Simulation summary

Ga₃N₄Y in P3m1, #156 by DFT (PBEsol) -> calculated band gap Eg 1.55 eV
ordered Cd₀.₂₅Zn₀.₇₅O in Cm, #8 by DFT (PBEsol) -> calculated band gap Eg 0.28 eV; vs experiment: Cd0.25Zn0.75O (alloy, P63mc): band gap = 2.46 eV (film, near-band-edge luminescence)
ordered RuSi₀.₂₅Ge₀.₇₅ in R3, #146 by AM05 (remark: doubtful: the gap is so narrow that the bands may be crossed or inverted) -> calculated band gap Eg 0.12 eV
Cl₂La₂P₂Sr in Cc, #9, biaxially strained by +1% in the (001) plane by HSE06@PBE -> calculated band gap Eg 1.89 eV